r²SCAN predicts that Th$_{2}$SbP (R$\bar{3}$m) has a heat of formation of -1.43 eV per atom.

r²SCAN gives triclinic silver dimolybdate a mass per unit volume of 5.90 g/cc, an energy relative to the most stable decomposition products of 0 meV/atom and an E$_{coh}$ of 4.95 eV per atom.

r²SCAN gives Na$_{4}$B$_{2}$O$_{5}$ (C2/c) a volume of 11.2 A^3/atom. When it is measured, the volume is 11.42 Å³/atom (diffraction).

r2SCAN+rVV10 predicts that Ti$_{3}$K$_{2}$O$_{7}$ (P2$_{1}$/m) has a calculated VBM–CBM gap of 3.53 eV.

r2SCAN+rVV10 gives ScNaRb$_{2}$I$_{6}$ (Fm$\bar{3}$m) a heat of formation of -1.53 eV per atom.

G0W0@r2SCAN (with r2SCAN's spin-orbit coupling added) gives BaHgO2 (R-3m) a calculated lowest direct energy gap at the G0W0 level including spin–orbit interaction of 4.56 eV and a calculated offset of the smallest direct gap above the band gap in G0W0 with SOC of 0.00 eV.

HSE06 predicts that GaCuGe$_{2}$P$_{4}$ (I$\bar{4}$) has a calculated VBM–CBM gap of 1.39 eV.

G0W0 with spin-orbit coupling predicts that La$_{2}$LiHO$_{3}$ (Immm) has a calculated VBM–CBM gap of 3.87 eV.

r²SCAN gives Sc2NiB2 (Cmmm) a root-mean-square band velocity at E$_{F}$ of 4.70 10⁵ m/s and an intermediate plasma frequency ω$_{p}$ normalized to the smallest ω$_{p}$ of 1.9.

r²SCAN gives BaThF6 (P-6m2) a calculated VBM–CBM gap of 5.64 eV.

r2SCAN+D4, averaged at 300 K gives Li2BiO2(OH) (Pm) a ⟨m$_{h}$*⟩ of 0.78 m_0.

r2SCAN, for the best-conducting or the mean polarisation gives SrN2 (I4/mmm) an energy ħω_pl of the lowest plasma resonance (highest-conductivity or mean polarisation) of 3.52 eV.